Calculated properties

Calculations on Na3AmV2O8 [P21/c] with r²SCAN yield an atomic volume of 14.0 A^3/atom.
With r2SCAN+U+rVV10, we obtain for RbMn(O2)Cl3 [Pcca] an atomic volume of 23.1 A^3/atom.
Calculations on Nb4GaC2S [P-6m2] with r²SCAN yield an atomic volume of 14.1 A^3/atom.
Calculations on Ba2AgO2F2 [I4/mmm] with r²SCAN yield an atomic volume of 18.0 A^3/atom.
Calculations on Ti3Ta3Ir2 [R32] with r²SCAN yield an atomic volume of 16.2 A^3/atom.
Calculations on Zr4IrGa [I422] with r²SCAN yield an atomic volume of 20.1 A^3/atom.
Calculations on C24H32Br2N4O6 [P-1] with r2SCAN+rVV10 yield an atomic volume of 9.2 A^3/atom.
With r²SCAN, we obtain for ZnGa4Al [C2/c] an atomic volume of 17.5 A^3/atom.
Calculations on Zr3PdC [Cmcm] with r²SCAN yield an atomic volume of 17.7 A^3/atom.
Calculations on Ru5Pt [P-62m] with r²SCAN yield an atomic volume of 13.8 A^3/atom.
Calculations on Ca6NpO8 [Fm-3m] with r2SCAN+U yield an atomic volume of 15.1 A^3/atom.
Calculations on Sc2Au4ZnSn [R-3m] with r²SCAN yield an atomic volume of 18.5 A^3/atom.
With r²SCAN, we obtain for CsKSnO3 [Cmcm] an atomic volume of 19.8 A^3/atom.
As measured, MgH2P2O6·4H2O (P-1) has a volume of 9.35 Å³/atom (223 K, diffraction). Calculations on MgH2P2O6·4H2O [P-1] with r2SCAN+rVV10 yield an atomic volume of 9.0 A^3/atom.
With r²SCAN, we obtain for Ca4MgRh [C2/c] an atomic volume of 31.4 A^3/atom.
Calculations on Zr4InGaN2 [P-6m2] with r²SCAN yield an atomic volume of 16.8 A^3/atom.
With r2SCAN+U, we obtain for Ra4LaMn3O12 [R-3m] an atomic volume of 15.1 A^3/atom.
Calculations on Hf2TiNi2Pd2As4 [Pm] with r²SCAN yield an atomic volume of 16.4 A^3/atom.
Calculations on Rh3SnB [P4/mbm] with r²SCAN yield an atomic volume of 13.9 A^3/atom.
With r2SCAN+rVV10, we obtain for CsBe2Cl5 [C2] an atomic volume of 24.3 A^3/atom.
Calculations on LaY3In2 [Pmc21] with r²SCAN yield an atomic volume of 29.5 A^3/atom.
With r2SCAN+rVV10, we obtain for Tl2Cu2Hf3Se8 [C2/m] an atomic volume of 24.0 A^3/atom.
Calculations on Mg3Au2Ge [P4/mmm] with r²SCAN yield an atomic volume of 18.0 A^3/atom.
With r²SCAN, we obtain for RaSeO3 [P21/m] an atomic volume of 18.8 A^3/atom.